{"formula": "Co4P6N12S", "sg": "I-43m", "xc": "r²SCAN", "remark": "not the ground state", "largest local spin magnetic moment μ_spin [μB]": 2.589}
{"formula": "cesium uranium fluoride CsUF6", "sg": "R-3", "xc": "LDA", "largest local spin magnetic moment μ_spin [μB]": 0.930}
{"formula": "intermetallic Gd2Pd6In", "sg": "P-3m1", "xc": "r2SCAN+SOC", "largest local spin magnetic moment μ_spin [μB]": 6.806, "max. abs. orbital moment on a single atom [μB]": 0.002}
{"formula": "lead chromium tungsten oxide Pb2CrWO6", "sg": "Fm-3m", "xc": "HSE06", "largest local spin magnetic moment μ_spin [μB]": 2.663}
{"formula": "barium lanthanum iron oxide BaLaFe4O7", "sg": "I-4", "xc": "PBEsol", "largest local spin magnetic moment μ_spin [μB]": 3.599}
{"formula": "platinum nickel oxide PtNi3O6", "sg": "R3", "xc": "MS1", "remark": "not the ground state", "largest local spin magnetic moment μ_spin [μB]": 1.575}
{"formula": "Cu2P2O7", "sg": "P21/c", "xc": "r²SCAN", "largest local spin magnetic moment μ_spin [μB]": 0.727}
{"formula": "Sr3Fe3Si2NbO14", "sg": "P321", "case": "spins up-up-down", "xc": "OFR2", "remark": "doubtful: differences from other cells or methods may come from unequal k-meshes, smearings or other settings", "largest local spin magnetic moment μ_spin [μB]": 3.903, "experiment": "Sr3Fe3Si2NbO14 (P321): ordered moment = 3.87 μB (for Fe, 1.8 K, neutron powder diffraction)"}
{"formula": "zirconium titanium vanadium sulfide Zr2TiVS8", "sg": "P-3m1", "case": "pressurized to 2 GPa", "xc": "r2SCAN+D3(BJ)+SOC", "largest local spin magnetic moment μ_spin [μB]": 1.303, "max. abs. orbital moment on a single atom [μB]": 0.016}
{"formula": "zirconium vanadium iodide ZrVI6", "sg": "P-31m", "xc": "LDA", "largest local spin magnetic moment μ_spin [μB]": 2.128}
{"formula": "Ti9Mn3CN2", "sg": "P-3m1", "xc": "HISS", "largest local spin magnetic moment μ_spin [μB]": 4.450}
{"formula": "cesium uranium iodide Cs2UI6", "sg": "Fm-3m", "xc": "LDA+U", "largest local spin magnetic moment μ_spin [μB]": 2.159}